| crystal | space group | system | theory | remark | result | observed |
|---|---|---|---|---|---|---|
| chalcopyrite CdGeAs₂ | - | - | PET-MAD-S 1.6+D3(BJ) (machine-learned potential) | - | cell volume per atom 24.9 Å^3/atom | - |
| W | Im3̄m | (110) surface plane, 6.8 Å slab | optB88-vdW | - | vacuum work function 5.04 eV | work function 5.22 eV (bcc, (110) face) |
| AgPt3Au2 | C2 | - | optB88-vdW | - | density of electronic states g(E) within roughly 0.4 eV on either side of the Fermi level 0.783 states/eV per atom | - |
| IrLaP | I4₁md | (110) surface plane, 4.4 Å slab | optB88-vdW | - | calculated band-gap energy 0.00 eV | bulk IrLaP (I41md): band gap 0 eV (a metal, no gap) |
| NaCl-type BaSe | - | (110) surface plane, 11.6 Å slab | r2SCAN | - | conduction band minimum below the vacuum level 2.03 eV | BaSe (cubic, Fm-3m): electron affinity 0.95 eV (298 K) |
| ordered W₀.₅Mo₀.₅ | Cmmm | (100) surface plane, 11.0 Å slab | vdW-DF-cx | doubtful: it includes the strain energy of another functional's geometry | specific surface energy 4.17 J/m2 | - |
| ordered Ga₀.₅Al₀.₅ | Cmmm | (100) surface plane, 14.2 Å slab | PBEsol | - | density of electronic states g(E) within roughly 0.2 eV on either side of the Fermi level 0.383 states/eV per atom | - |
| ordered W₀.₅Mo₀.₅Te₂ | P2₁/m | tantalum atom occupying a tungsten lattice site, substituted fraction x = 1/4 | rVV10 | - | lattice parameter along the a axis 6.447 Å; unit cell dimension b 3.572 Å; c-axis lattice parameter 14.00 Å; average of the 8 shortest interatomic distances from the doping site 2.865 Å; per-atom volume change ΔV/V0 -0.537 % | - |